DFT results

At the PET-OMat-S (machine-learned potential) level, CoHfInIr [Imm2] shows a cell volume per atom of 16.5 Å³/atom.
According to PET-OMAD-S (machine-learned potential), rock-salt MgSe [Fm-3m] (at 1.5 GPa) has a cell volume per atom of 19.8 Å³/atom.
According to hybrid DFT (HSE06), LiCo2Ge [Fm-3m] has a cell volume per atom of 10.5 Å³/atom. As measured, it has a volume of 11.41 Å³/atom (diffraction).
According to PET-MAD-S 1.6 (machine-learned potential), Cs2Na2Mg4SbAs3 [I4mm] has a cell volume per atom of 30.3 Å³/atom.
At the AM05 level, Al2CO [R-3m] shows a cell volume per atom of 10.0 Å³/atom.
At the mBEEF level, AlAs2In3PSb [Cm] shows a cell volume per atom of 27.8 Å³/atom.
At the DFT (r2SCAN) level, Cd3SnTe4 [I-42m] shows a cell volume per atom of 37.9 Å³/atom.
According to HSE06+D3(BJ), BiAsSe [C2/m] (at 1 GPa) has a cell volume per atom of 25.4 Å³/atom.